Computed values

crystal  space group  method  result  observed
silver metagermanate  Cmc2_1, No. 36  r²SCAN + spin-orbit coupling  valence spin splitting 72 meV; valence spin splitting coefficient α 0.37 eV Å; conduction spin splitting 0.00 meV; conduction spin splitting coefficient α 0.12 eV Å  -
CaCu5Ge2  Immm  r2SCAN  calculated band gap 0.00 eV  -
CaLaRh2In4  Amm2  r2SCAN  states at the Fermi level 0.40 per eV per atom  -
KTa(PO4)2  P-3, No. 147  r2SCAN  nearest neighbours (P–O) 1.48 Å; nearest neighbours (Ta–O) 1.96 Å; nearest neighbours (K–O) 3.03 Å  -
IrPd3Zn4  P4/mmm  r2SCAN  states at Fermi level with spin-orbit coupling 0.24 per eV per atom  -
GdPuO4  I41/amd  HSE06  calculated band gap 1.55 eV  -
YbAlAsO  Pmc21  r2SCAN  mean electron effective mass 0.33 m_e  -
Ba3InRh2O9  P63/mmc  r2SCAN  hole mass (in the ab plane) 9.2 m_e; hole mass (along c) 2.1 m_e  -
Cs3Pr2SmSe6  C2/m, No. 12  r²SCAN+rVV10  electron mass (along b) 0.45 m_e; electron mass (along a) 0.45 m_e; electron mass (normal to the ab plane) 0.61 m_e  -
KBaPuBr6  P42nm  r²SCAN+U  field gradient Vzz (K) 0.39 ×10²¹ V/m²; field gradient's asymmetry (K) 0.00; quadrupole coupling size (K) 0.563 MHz; highest NQR line (K) 0.282 MHz; field gradient Vzz (Ba) 3.05 ×10²¹ V/m²; field gradient's asymmetry (Ba) 0.57  -
HfTa3Ga2  Fmm2, No. 42  r2SCAN  permittivity at 633 nm (ε1) 5.4; permittivity at 633 nm (ε2) 22  -
Pr5Co2B6  R-3m  r2SCAN  shear modulus 62.6 GPa; Young's modulus 152 GPa; Poisson ratio 0.21; density 6.79 g/cm³; hydrostatic bulk modulus 83.7 GPa; universal anisotropy index 0.69  -
La21Fe8Si7C12  Fm-3m, No. 225  r2SCAN  net magnetic moment 0.00 μB/atom  -
Mn3Fe3Si2  R3m, No. 160  r2SCAN  elastic constant (C11) 277 GPa; elastic constant (C12) 96.3 GPa; elastic constant (C13) 51.0 GPa; elastic constant (C33) 293 GPa; elastic constant (C44) 50.9 GPa; elastic constant (C14) -64.9 GPa  -
(NH4)2Pd(C2O4)2·2H2O  P2_1/c, No. 14  r²SCAN+rVV10  calculated least direct gap 2.75 eV  -
La2B3C2  Cmmm, No. 65  r2SCAN  electrons per atom (filled shells, C 2p) 3.4; band centre from the Fermi level (filled shells, C 2p) -4.44 eV  -
Cu2Sb  P4/nmm  r2SCAN  states at the Fermi level 0.27 per eV per atom  -
SnMoF6  P-1, No. 2  r²SCAN+U  energy above hull 137 meV/atom; density 4.16 g/cm³; formation energy with spin-orbit coupling -2.565 eV/atom  -
Sr2Rh4Sn3Ge  P-4m2, No. 115  r2SCAN  bulk modulus 102 GPa  -
VFeB3  Cmcm, No. 63  r2SCAN  log moment slope with log volume 2.68; hydrostatic bulk modulus 273 GPa  -
C32H24Cl2Cu2N4O6  P-1, No. 2  r²SCAN+rVV10  site moments (Cu) 0.68 μB  -
FrReCl6  C2/c, No. 15  r²SCAN+rVV10  formation energy -1.30 eV/atom  -
NbP2S8  P-4n2, No. 118  r2SCAN  energy above hull 0.0 meV/atom; cohesive energy 3.88 eV/atom; density 2.44 g/cm³  -
SrPdZn2In  Imm2  r2SCAN  plasma frequency 5.48 eV; rms Fermi velocity 6.84 ×10⁵ m/s; resistivity times mean free path 12.6 ×10⁻¹⁶ Ω m²; lowest plasma frequency 4.31 eV; highest plasma frequency 6.00 eV; resistivity times mean free path along best axis 10.2 ×10⁻¹⁶ Ω m²  -
Pb3Cu2I8  C2/m, No. 12  r²SCAN+rVV10  energy above hull 35 meV/atom; cohesive energy 2.78 eV/atom; density 5.90 g/cm³; formation energy with spin-orbit coupling -0.468 eV/atom  -
Cr2AsSe  P-6m2, No. 187  r2SCAN  interband ε2 (3 eV) 8.3; interband ε2 (5 eV) 8.9  -
C3H2K2O5  P21/c  r²SCAN+rVV10  elastic constant (C46) 0.2 GPa  -
bismuth chromite  R3c, No. 161  r²SCAN+U  largest spin moment within a sphere 2.40 μB; mean spin splitting in the top 1 eV of filled states 0.050 eV; mean spin splitting in the bottom 1 eV of empty states 0.026 eV; best other order less best altermagnet 3.9 meV per magnetic atom  BiCrO3 (monoclinic distorted perovskite, C2/c): ordered moment 2.55 μB (powder, for Cr, neutron diffraction)
ZrTiTe3  P2_1/m, No. 11  r²SCAN+rVV10  calculated band gap with spin-orbit coupling 0.00 eV  -
LaY2Se3  P-3m1, No. 164  r²SCAN+rVV10  field gradient Vzz (La) -2.33 ×10²¹ V/m²; field gradient's asymmetry (La) 0.00; quadrupole coupling size (La) 11.6 MHz; highest NQR line (La) 2.49 MHz; field gradient Vzz (Y) 0.17 ×10²¹ V/m²; field gradient's asymmetry (Y) 0.00  -
tavorite-type lithium vanadium fluorophosphate  -  r²SCAN+U  hole mass (at 14° from c) 4.0 m_e; hole mass (at 14° from the normal to the bc plane) 6.8 m_e; hole mass (at 16° from b) 16 m_e  -
Sr6CuRu2O12  C2/m, No. 12  r²SCAN+U  field gradient Vzz (Cu) 19.8 ×10²¹ V/m²; field gradient's asymmetry (Cu) 0.00; quadrupole coupling size (Cu) 105 MHz; highest NQR line (Cu) 52.7 MHz; field gradient Vzz (Ru) -0.68 ×10²¹ V/m²; field gradient's asymmetry (Ru) 0.92  -